Computed values

* NiS (nickel sulfide) (space group P6₃/mmc), lattice fixed to that of NiSe: GGA-PBEsol density of states within about 0.2 eV of the Fermi level 0.842 states/eV per atom, mean Fermi velocity 3.197 10⁵ m/s, largest spin moment on one atom 0.000 μB [expt.: unstrained NiS (nickel arsenide structure, P63/mmc): ordered moment 1.7 μB (for Ni, low-temperature antiferromagnetic phase)]
* rock-salt HfN (space group Fm-3m), at 10 GPa: GGA-PBE density of states within about 0.2 eV of the Fermi level 0.300 states/eV per atom, mean Fermi velocity 10.94 10⁵ m/s, shear modulus (Hill average) 175.7 GPa, Young's modulus (Hill average) 444.4 GPa, elastic constant C11 693.4 GPa, elastic constant C12 124.9 GPa [expt.: HfN (Fm-3m) at ambient pressure: C11 679 GPa (295 K, neutron scattering); HfN (NaCl type, Fm-3m) at ambient pressure: Young's modulus 464 GPa; HfN (cubic, Fm-3m) at ambient pressure: shear modulus 202 GPa; HfN (rock salt, Fm-3m) at ambient pressure: C12 119 GPa]
* SiGe (space group P6₃/mmc): GGA-PBEsol density of states within about 0.2 eV of the Fermi level 0.367 states/eV per atom, mean Fermi velocity 11.03 10⁵ m/s, shear modulus (Hill average) 29.07 GPa, Young's modulus (Hill average) 77.94 GPa, energy relative to the Imm2 structure 266.7 meV/atom, Poisson's ratio (Hill average) 0.341
* Ca₂CoAg intermetallic (space group P4/mmm): GGA-PBEsol density of states within about 0.2 eV of the Fermi level 0.987 states/eV per atom, mean Fermi velocity 2.590 10⁵ m/s, spin polarisation near the Fermi level -62.89 %, largest spin moment on one atom 0.950 μB
* AuLi₃ intermetallic (space group Fm3̄m): GGA-PBEsol density of states within about 0.2 eV of the Fermi level 0.330 states/eV per atom, mean Fermi velocity 7.275 10⁵ m/s
* Rh₂P (rhodium phosphide) (space group Fm3̄m): GGA-PBEsol density of states within about 0.2 eV of the Fermi level 0.318 states/eV per atom, mean Fermi velocity 8.571 10⁵ m/s, shear modulus (Hill average) 91.45 GPa, Young's modulus (Hill average) 244.3 GPa, elastic constant C11 505.8 GPa, elastic constant C12 118.9 GPa
* ZrTiGe₂ (zirconium titanium germanide) (space group P2/m): GGA-PBEsol density of states within about 0.2 eV of the Fermi level 0.517 states/eV per atom, mean Fermi velocity 3.506 10⁵ m/s, Drude plasma energy (mean over directions) 3.933 eV, resistivity times mean free path, ρλ (mean over directions) 15.75 10⁻¹⁶ Ω m²
* W (space group Im3̄m): RPBE density of states within about 0.2 eV of the Fermi level 0.453 states/eV per atom, mean Fermi velocity 8.231 10⁵ m/s
* Fe₅Pt₂Ni₃ intermetallic (space group P2/m): GGA-PBEsol density of states within about 0.2 eV of the Fermi level 0.657 states/eV per atom, spin polarisation near the Fermi level -38.02 %, largest spin moment on one atom 2.669 μB
* SeMoO6 (space group P4/mmm), at 2.5 GPa: GGA-PBE density of states within about 0.2 eV of the Fermi level 0.435 states/eV per atom
* GeC (space group Cm), +1.2% uniaxial strain along [010]: GGA-PBEsol density of states within about 0.2 eV of the Fermi level 0.160 states/eV per atom, energy relative to the unstrained cell 1.417 meV/atom, uniaxial stress, positive in tension 3.601 GPa
* RuRh intermetallic (space group C2), under an applied pressure of 12 GPa: LAK density of states within about 0.2 eV of the Fermi level 0.873 states/eV per atom